YTiSn in P4/nmm was studied in LDA, where its volume equals 22.5 Å^3/atom.
In experiments on PdTe (P63/mmc) at ambient pressure, the volume is 21.17 Å³/atom (diffraction). Within PBE, NiAs-type PdTe (under 1 GPa) is found to have a volume of 21.8 Å^3/atom.